Calculated properties

Calculations on Cu4SnP10 (space group R3m) with DD-r²SCANH with spin-orbit coupling yield a calculated energy gap of 0.92 eV.

Calculations on BiP₅ (space group P1̄) (start: HSE06) with GW (G0W0 from HSE06) yield a calculated energy gap of 0.35 eV.

Calculations on BaCuN (space group C2/c) with r²SCAN yield a calculated energy gap of 0.00 eV.

With r²SCAN, we obtain for Ca₄RhZr₄Ge₇O₂₈ (space group P1) a calculated energy gap of 1.19 eV.

Calculations on ZnSiO3 (space group Cmme) with HSE06 yield a calculated energy gap of 5.39 eV.

With HSE06, we obtain for BiAu8O4(AsO4)7 (space group C2) a calculated energy gap of 3.03 eV.

With r²SCAN, we obtain for chalcopyrite ZnGeSb₂ (remark: without spin-orbit coupling) a calculated energy gap of 0.15 eV.

Calculations on BaCu₆Ge₂S₈ (space group Pbcm) with HSE06 yield a calculated energy gap of 2.20 eV.

Calculations on Ag₂MgGeS₄ (space group I4̄) with DD-RSH-CAM with spin-orbit coupling yield a calculated energy gap of 3.07 eV.

Calculations on monoclinic double perovskite Sr₂CaMoO₆ with HSE06 yield a calculated energy gap of 3.87 eV. As measured, it has an optical gap of 2.7 eV (at room temperature, from the onset of optical absorption).

With HSE06, we obtain for YScO₃ (yttrium scandate) (space group Ibca) a calculated energy gap of 5.62 eV. Experiment gives YScO3 (phase not stated) a band gap of 5.8 eV (film, co-sputtered on Ge).

Calculations on FeIn₈V₇O₃₂ (space group Fmm2) with HSE06 yield a calculated energy gap of 2.59 eV.

With HSE06, we obtain for MgCdGe₂P₄ (space group I4̄) a calculated energy gap of 2.14 eV.

Calculations on SrMg₂N₂ (space group P3̄m1) with HSE06 yield a calculated energy gap of 2.95 eV.

With HSE06, we obtain for BiSc₆Te₃ (space group P2₁/m) a calculated energy gap of 0.00 eV.

With HSE06, we obtain for Ba3InN (space group C2/m) a calculated energy gap of 0.00 eV.

With HSE06, we obtain for Al3BN4 (space group Cm) a calculated energy gap of 5.32 eV.

With HSE06, we obtain for SnSb₂Te₄ (space group R3̄m) a calculated energy gap of 0.47 eV.

Calculations on BaZn₂O₃ (space group Immm) with HSE06 yield a calculated energy gap of 3.13 eV.

Calculations on In₄GeSb₂Te (space group I4̄) with r²SCAN yield a calculated energy gap of 0.09 eV.

With HSE06, we obtain for PbMgCdO4 (space group P4122) a calculated energy gap of 2.08 eV.

With HSE06, we obtain for Sm₂Mn₂O₇ (space group Fd3̄m) (remark: 4f levels left out) a calculated energy gap of 2.45 eV.

Calculations on MnAlSiO5 (space group Pnnm) with r²SCAN+U yield a calculated energy gap of 2.29 eV.

Calculations on Pb₇Al₁₆SbTe₃₂ (space group I422) with HSEsol yield a calculated energy gap of 0.00 eV.

With HSE06, we obtain for TbSbTe₃ (space group R3m) (remark: 4f levels left out) a calculated energy gap of 1.11 eV.

With HSE06, we obtain for CaAl₂H₈ (space group P2₁/c) a calculated energy gap of 4.16 eV.

With r²SCAN+rVV10, we obtain for PuTe₃ (space group Cmcm) a calculated energy gap of 0.00 eV.

Calculations on Ni₁₆P₃₂S (space group R3) (non-spin-polarized) with r²SCAN yield a calculated energy gap of 0.00 eV.

Calculations on Ca₁₆ZrGe₁₅O₄₈ (space group P1̄) with r²SCANh yield a calculated energy gap of 4.02 eV.

With HSE06, we obtain for Ag2HgSnTe3S (space group Cm) a calculated energy gap of 0.55 eV.

With r²SCAN, we obtain for TaRu₃ (space group P6̄m2) a calculated energy gap of 0.00 eV.

Calculations on CuTaO₃ (space group C2/m) with HSE06 yield a calculated energy gap of 2.88 eV. In experiments on CuTaO3 (R-3c), the band gap is 2.23 eV (powder, diffuse reflectance).